Calculated properties

crystal	space group	case	functional	remark	result	measured
Mn2SSe	P-6m2	+1% uniaxial strain along [1-100]	LAK	-	max. atomic spin moment m_s 4.156 μB	-
face-centered cubic nickel	-	spins alternating (001) planes	WC	-	max. atomic spin moment m_s 0.031 μB	Ni (fcc, Fm-3m): ordered moment 0.6 μB (for Ni, 0 K, neutron diffraction)
MoCu2Al	F-43m	on the lattice of NiCu2Al	GGA-PBEsol	doubtful	max. atomic spin moment m_s 0.393 μB	-
LiFeS2O8	C2/m	-	PBE+U	-	max. atomic spin moment m_s 4.257 μB	LiFeS2O8 (P21/c): ordered moment 4.33 μB (for Fe, 1.85 K, neutron powder diffraction)
La2Fe4Si3Sb	P4mm	-	GGA-PBE	-	max. atomic spin moment m_s 0.000 μB	-
MnNiVO4	Cmcm	-	PBE+U	-	max. atomic spin moment m_s 4.590 μB	-
NaKNiF4	I4mm	-	GGA-PBEsol	-	max. atomic spin moment m_s 1.706 μB; reciprocal of the direction-averaged inverse hole effective mass 1.241 m₀	-
Ni4TiPbO8	F-43m	-	r²SCAN	not the ground state	max. atomic spin moment m_s 1.621 μB	-
Cs4Fe2S5	Cm	-	GGA-PBEsol	not the ground state	max. atomic spin moment m_s 2.941 μB	-
MnO2 (manganese dioxide)	P4_2nm	+1.5% biaxial strain in the (001) plane	PBEsol+U	-	max. atomic spin moment m_s 2.995 μB	unstrained MnO2 (P42/mnm): ordered moment 2.34 μB (for Mn)
Sr2BiCrO5	Ima2	-	r²SCAN	-	max. atomic spin moment m_s 2.870 μB	-
NiPd2Zn	P4/mmm	-	AM05	doubtful	max. atomic spin moment m_s 0.201 μB	-
K2NaMn2F7	I4/mmm	-	PBE+U	-	max. atomic spin moment m_s 4.650 μB	-
CeAg2Ge2	I4/mmm	-	LDA (VWN)	-	max. atomic spin moment m_s 0.716 μB	ordered moment 1.23 μB (single crystal, for Ce, 1.5 K, single-crystal neutron diffraction)
CoZnTe2	P-4m2	-1.5% biaxial strain in the (001) plane	BLYP	-	max. atomic spin moment m_s 1.759 μB	-
CsMnCl3 (cesium manganese chloride)	R3m	-	r²SCAN	-	max. atomic spin moment m_s 4.378 μB	-